Formula & Symmetry & Case & Method & Remark & Highest zone-center phonon [cm⁻¹] & observed \\
\hline
potassium platinum sulfide K2PtS2 & No. 71 & biaxial ε∥ = +1%, (010) plane & r²SCAN & without LO-TO splitting & 349 & - \\
Fe-Pb-Sn compound Fe3PbSn2 & No. 191 & - & MACE-MPA-0 (machine-learned potential) & not the ground state; without LO-TO splitting & 205 & - \\
Mg-Ti-Zn compound MgTiZn & No. 129 & fixed MgHfZn cell & MACE-MPA-0 (machine-learned potential) & doubtful: it relaxed to a cell whose proportions differ from the given one's by over 8%; without LO-TO splitting & 221 & - \\
Ir-Co compound Ir3Co & No. 221 & - & r²SCAN & doubtful: a missing or small moment may come from starting with too little spin, or none; without LO-TO splitting & 201 & - \\
silver copper chloride AgCuCl6 & No. 148 & - & HSE & without LO-TO splitting & 287 & - \\
Li2CdGeSe2Te2 & No. 42 & biaxial ε∥ = +1%, (010) plane & PET-OMat-S+D3(BJ) (machine-learned potential) & without LO-TO splitting & 400 & - \\
Pb3GeS3Se & Pmmm & - & PET-OMAD-S (machine-learned potential) & without LO-TO splitting & 197 & - \\
Au2In & I4/mcm & - & GGA-PBEsol & without LO-TO splitting & 174 & - \\
tin indium nitride Sn3InN & No. 221 & - & GGA-PBEsol & without LO-TO splitting & 113 & - \\
cadmium thallium chloride CdTl2Cl2 & No. 139 & - & r²SCAN & without LO-TO splitting & 145 & - \\
Co-Ni-Sn compound Co2NiSn2 & No. 160 & - & HSE & without LO-TO splitting & 244 & - \\
chalcopyrite CdGeP2 & No. 122 & biaxial ε∥ = -2%, (110) plane & HISS & without LO-TO splitting & 427 & - \\
TaVPt6 & Cmmm & +2.4% biaxial strain in the (001) plane, other dimensions held & PET-OMat-S (machine-learned potential) & without LO-TO splitting & 166 & - \\
tantalum telluride TaTe2 & No. 160 & - & rVV10 & without LO-TO splitting & 187 & - \\
copper phosphide Cu3P & No. 221 & - & rev-vdW-DF2 & without LO-TO splitting & 423 & - \\
In2Ga2PSb3 & R3m & - & GGA-PBEsol & without LO-TO splitting & 328 & - \\
CaTi2Ir2 & I4/mmm & - & HSE & without LO-TO splitting & 306 & - \\
Ag2CuSiSSe3 & No. 8 & - & PET-OMat-S (machine-learned potential) & without LO-TO splitting & 445 & - \\
Br2ICl & C2/m & +3% biaxial strain in the (001) plane & HSE06+D3 & without LO-TO splitting & 279 & - \\
calcium scandium carbide Ca2ScC3 & No. 71 & - & GGA-PBEsol & without LO-TO splitting & 1382 & - \\
Ta-Pt-Cu compound TaPt2Cu & No. 47 & - & GGA-PBEsol & without LO-TO splitting & 194 & - \\
Ta2CO & No. 123 & fixed Zr2CO cell & MACE-MPA-0 (machine-learned potential) & without LO-TO splitting & 329 & - \\
Mo2RhPt & Pmmm & - & HSE & without LO-TO splitting & 234 & - \\
MgCd2ZnS4 & R3m & - & GGA-PBEsol & without LO-TO splitting & 370 & - \\
ordered Ga0.5Al0.5P0.75Sb0.25 & No. 38 & - & r²SCAN & without LO-TO splitting & 416 & - \\
W-Ru-Ni compound W2RuNi & No. 25 & - & GGA-PBEsol & without LO-TO splitting & 238 & - \\
Ta-Ni-Co compound TaNiCo4 & No. 216 & - & EAM (force field) & without LO-TO splitting & 468 & - \\
KNO2 & No. 5 & - & GGA-PBEsol & without LO-TO splitting & 1334 & - \\
delafossite CuGaO2 & No. 166 & at a pressure of 10 GPa & r²SCAN & without LO-TO splitting & 773 & CuGaO2 (rhombohedral delafossite, R-3m) at ambient pressure: highest zone-centre phonon = 729 cm⁻¹ (Raman spectroscopy) \\
cesium lead bromide CsPbBr3 & No. 167 & biaxial ε∥ = -3%, (0001) plane & DFT-LDA & without LO-TO splitting & 176 & - \\
ordered Na1.5Rb0.5AgBi & No. 6 & - & PET-OMat-S+D3(BJ) (machine-learned potential) & without LO-TO splitting & 176 & - \\
barium phosphide Ba2P & No. 225 & - & r²SCAN & without LO-TO splitting & 184 & - \\